Simulation summary

NiCuAl2 (space group No. 44) by PBE -> N(E) within ~0.2 eV of EF 0.384 states/eV per atom, mean Fermi velocity ⟨vF⟩ 6.628 10⁵ m/s
MgAl2H8 (space group P-3m1), sheet, 1 layer by PBE+D3(BJ) -> CBM depth below vacuum 3.12 eV
ThTl3, film, in (111) orientation,, ~11 Å thick by r2SCAN+SOC -> computed electronic band gap 0.00 eV
Cd2HgZnTe4 (space group No. 5) by PBE (remark: doubtful: the gap is so narrow that the bands may be inverted) -> directionally averaged hole effective mass (harmonic mean) 0.075 m0
Sc2GaN3, film, in (10-10) orientation,, ~8 Å slab cut parallel to the {211} planes of the cubic parent structure by PBE -> CBM depth below vacuum 3.36 eV
GeSiO4 (space group No. 18), (010) face, 9.4 Å thick film by PBEsol -> E_vac − E_VBM 7.39 eV
TiW (space group No. 11), (001) face, 15.4 Å thick film by PBE -> N(E) within ~0.2 eV of EF 1.319 states/eV per atom
24H-CdI2 (space group P3m1) by PBE+D3(BJ) -> mean atomic volume 35.4 A^3/atom; vs experimental value: volume = 35.45 Å³/atom (diffraction)
Al6As2PSb3 (space group No. 8), (010) face, 18.7 Å thick film by HSE06 -> computed minimum direct band gap 1.614 eV
NiFe (space group No. 51), (001) face, 17.2 Å thick film by PBEsol -> work function 4.62 eV
Ga8Se5Te3, 2D slab by HSE06@PBE (remark: doubtful) -> CBM depth below vacuum 3.60 eV
cupric ferrite (space group No. 227) by PBEsol -> formation energy per atom -1.18 eV atom⁻¹; vs experimental value: CuFe2O4 (phase not stated): formation enthalpy = -230.69 kcal/mol, or -1.4291 eV/atom (single crystal, 298 K)
θ-aluminum(III) oxide by HSEsol -> computed minimum direct band gap 6.667 eV; vs experimental value: Al2O3 (sapphire, R-3c): band gap = 9.0 eV (300 K)
cupric selenide (space group No. 129) by r2SCAN+rVV10 -> N(E) within ~0.2 eV of EF 0.664 states/eV per atom, mean Fermi velocity ⟨vF⟩ 4.616 10⁵ m/s
rutile germanium(IV) oxide, (001) face, 4.3 Å thick film by PBE0@PBE -> CBM depth below vacuum 5.67 eV
Sc4AlN5 (space group No. 12) by PET-OMAD-S (machine-learned potential) -> mean atomic volume 10.6 A^3/atom
AlBP2 (space group P3m1), (11-20) surface, 13.9 Å film by PBEsol -> average nearest-neighbor distance ⟨dNN⟩ 2.057 Å, extent of the slab's atomic coordinates along the surface normal 13.13 Å, shortest nearest-neighbor distance 1.915 Å
cubic Laves phase yttrium dialuminide, Sn atom occupying an Al lattice site (SnAl), 1 of 16 replaced by LDA -> substitution energy E_sub 0.00 eV
Ge3C (space group No. 160), Al atom occupying a Ge lattice site (AlGe) (next to 3 C), 1 of 21 replaced by PBE (remark: doubtful: it includes the strain energy of another functional's geometry) -> substitution energy E_sub -1.59 eV
lead(IV) fluoride (space group No. 139), 2D slab, thickness 1 layer by HSE06@PBE -> computed minimum direct band gap 5.198 eV
cubic Laves phase ScIr2, Gd atom occupying a Sc lattice site (GdSc), 1 of 8 replaced by PBEsol -> unit-cell edge length a 7.355 Å, ⟨dNN⟩ (dopant site, 16-fold coordination) 3.119 Å, volume change per atom 1.061 %
MoPI (space group No. 186) by r2SCAN+D3(BJ) -> mean atomic volume 20.8 A^3/atom
In2Al2S5O (space group No. 5) by WC -> directionally averaged hole effective mass (harmonic mean) 0.477 m0
Si5C4Ge (space group No. 8), P atom occupying a Si lattice site (PSi) (next to 3 C), 1 of 15 replaced by PBE -> substitution energy E_sub 1.04 eV
TaNb3S4Se4 (space group No. 156) by r2SCAN+D3(BJ)-ATM (remark: doubtful) -> N(E) within ~0.4 eV of EF 0.663 states/eV per atom
VSnS4 (space group P2/m), sheet, 2 layers by PBE+D3(BJ) -> magnetization M 0.12 Bohr magnetons per atom
GeSi3 (space group No. 156), (11-20) face, film thickness: 3.9 Å, termination: H by HSE06 -> computed minimum direct band gap 3.969 eV
nickel (space group No. 225), (111) face, 6.0 Å thick film by WC -> magnetization M 0.72 Bohr magnetons per atom
NbAs2 (space group C2/m) by LDA -> mean atomic volume 17.3 A^3/atom; vs experimental value: volume = 18.01 Å³/atom (295 K, diffraction)
LiNbO3-type magnesium metasilicate, (11-20) face, 7.3 Å thick film by PBE -> average nearest-neighbor distance ⟨dNN⟩ 1.739 Å, extent of the slab's atomic coordinates along the surface normal 6.917 Å, shortest nearest-neighbor distance 1.615 Å
LaYAl6 (space group No. 187) by SevenNet-l3i5 (machine-learned potential) -> mean atomic volume 21.0 A^3/atom
nickel disilicide (space group No. 225) by PBEsol -> mean atomic volume 13.0 A^3/atom; vs experimental value: volume = 13.17 Å³/atom (diffraction)